Computed values

hexagonal MgMn6AlGa2As3 (P-6m2) | PET-OMat-S (machine-learned potential) | volume per atom: 14.3 Å3/atom
tetragonal WNb2MoO10 (tungsten niobium molybdenum oxide) (P-4m2) | GGA-PBEsol | volume per atom: 14.0 Å3/atom
monoclinic Bi4S3Se3 (C2/m) | SevenNet-0+D3(BJ) (machine-learned potential) | volume per atom: 27.0 Å3/atom
rhombohedral FePd (iron palladium) (R-3m) | GGA-PBE | volume per atom: 13.9 Å3/atom
vacancy-ordered double perovskite Cs2SnCl6 (Fm-3m) | PET-OMAD-S (machine-learned potential) | volume per atom: 30.8 Å3/atom; vs experiment: volume 30.77 Å³/atom (diffraction)
orthorhombic Ni3RuGeSi (Pmn21) | r2SCAN meta-GGA | volume per atom: 11.8 Å3/atom
monoclinic WMoSi4 (tungsten molybdenum silicide) (C2/m) | GGA-PBEsol | volume per atom: 13.3 Å3/atom
tetragonal InBi (indium bismuthide) (P4/nmm) | PET-OMat-S (machine-learned potential) | volume per atom: 31.4 Å3/atom; vs experiment: volume 29.88 Å³/atom (diffraction)
monoclinic Sc3Al2N5 (scandium aluminum nitride) (C2/m) | GGA-PBEsol | volume per atom: 10.1 Å3/atom
monoclinic TiTaSi4 (titanium tantalum silicide) (C2/m) | r2SCAN meta-GGA | volume per atom: 14.5 Å3/atom
orthorhombic HfZr2TiO8 (hafnium zirconium titanium oxide) (C222) | MACE-MPA-0+D3(BJ) (machine-learned potential) | volume per atom: 13.8 Å3/atom
Fe4Cu2PtNi (Amm2) | r2SCAN meta-GGA | volume per atom: 12.2 Å3/atom
trigonal Cd2STe (P3m1) | GGA-PBE | volume per atom: 31.2 Å3/atom
orthorhombic ZrTiSi4 (zirconium titanium silicide) (Amm2) | MACE-MPA-0 (machine-learned potential) | volume per atom: 15.5 Å3/atom
Co2CdSi (P4/mmm) | GGA-PBE | volume per atom: 12.8 Å3/atom
monoclinic NbWS2Se2 (Cm) | PBE+D3(BJ) | volume per atom: 18.9 Å3/atom
triclinic Ga5AlP6 (gallium aluminum phosphide) (P1) | GFN1-xTB (tight binding) | volume per atom: 22.3 Å3/atom
monoclinic InB3P2Sb2 (Pm) | PET-OMat-S (machine-learned potential) | volume per atom: 18.2 Å3/atom
Au8PbGe3 (P-4m2) | GGA-PBEsol | volume per atom: 19.6 Å3/atom
zincblende aluminum arsenide | PET-MAD-S 1.6 (machine-learned potential) | volume per atom: 22.9 Å3/atom; vs experiment: volume 22.67 Å³/atom (diffraction)
Lu3Sc5Te (P-62m) | GGA-PBE | volume per atom: 26.0 Å3/atom
monoclinic aluminium niobate (C2/m) | GGA-PBE | volume per atom: 12.1 Å3/atom
monoclinic W2Mo2S5Se3 (Cm) | PET-MAD-S 1.6+D3(BJ) (machine-learned potential) | volume per atom: 18.8 Å3/atom
Th (Fm-3m) | r²SCAN+rVV10 | volume per atom: 31.7 Å3/atom; vs experiment: volume 32.86 Å³/atom (diffraction)